First-principles data

formula, case, functional, volume [Å³ per atom], experiment
β-Mg2Si, uniaxial [111] strain of +1.2%, PBE, 21.8, unstrained Mg2Si (Fm-3m): volume 21.34 Å³/atom (diffraction)
AlB2-type LuB2, -, PBE, 11.2, volume 11.26 Å³/atom (diffraction)